Computed values

* orthorhombic lanthanum niobate (Cmc21): DFT (r2SCAN) atomic volume 13.7 Å³/atom; vs measured: LaNbO4 (C2/c): volume 13.95 Å³/atom (diffraction)
* tetragonal KCu2Si2 (I4/mmm): DFT (r2SCAN) density ρ 4.23 g cm⁻³, E_coh 3.52 eV atom⁻¹, D(E_F) 0.433 per eV per atom